Calculated properties

Within PBE, rhombohedral Ni4GeSi3 (#146) (-2.4% equibiaxial strain in (0001)) is found to have an atomic volume of 11.7 A^3/atom.
Within PBEsol+D3(BJ), NaLiBi2O6 (R3) is found to have an atomic volume of 12.6 A^3/atom.
orthorhombic InAlAsSb (#25) (+1.5% equibiaxial strain in (100)) was studied in PBEsol, where its atomic volume equals 28.9 A^3/atom.
Within r²SCAN, cubic Sb2Pb2O7 (#227) is found to have an atomic volume of 14.0 A^3/atom. As measured, it has a volume of 12.78 Å³/atom (diffraction).
Within PET-OMAD-S (machine-learned potential), tetragonal Ge2SSe (#123) is found to have an atomic volume of 20.3 A^3/atom.
tetragonal Fe2Pt3Co3 (#99) (+1.6% equibiaxial strain in (001)) was studied in EAM (force field), where its atomic volume equals 12.3 A^3/atom.
Within r²SCAN, monoclinic NbMo5N6 (#12) (under uniaxial strain of -3% in the [001] direction) is found to have an atomic volume of 10.0 A^3/atom.
Within PET-MAD-S 1.6 (machine-learned potential), cubic BaTiO3 (Pm-3m) (+3% uniaxial strain along [001]) is found to have an atomic volume of 12.9 A^3/atom. Measurements on unstrained BaTiO3 (Pm-3m) find a volume of 12.86 Å³/atom (diffraction).
trigonal Sn2SiGe3 (#156) (-0.75% equibiaxial strain in (0001)) was studied in GFN1-xTB (tight binding), where its atomic volume equals 26.3 A^3/atom.
Within PBEsol, trigonal CdZnS2 (#156) is found to have an atomic volume of 21.9 A^3/atom.
rhombohedral Li2BiNbO6 (#148) was studied in PET-OMAD-S (machine-learned potential), where its atomic volume equals 11.2 A^3/atom.
Si4GeC2Sn (Pm) was studied in optB88-vdW, where its atomic volume equals 17.1 A^3/atom.
Within LDA, zinc-blende cadmium monoxide is found to have an atomic volume of 15.8 A^3/atom. As measured, CdO (Fm-3m) has a volume of 12.94 Å³/atom (diffraction).
tetragonal Sr2RuPbO6 (#123) was studied in PBEsol, where its atomic volume equals 13.8 A^3/atom.
Nb7Ni6 (R-3m) (+1% biaxial strain in the (0001) plane) was studied in PBE, where its atomic volume equals 14.7 A^3/atom.
L12 PtFe3 was studied in PET-OMat-S (machine-learned potential), where its atomic volume equals 13.1 A^3/atom. Measurements on it find a volume of 12.97 Å³/atom (diffraction).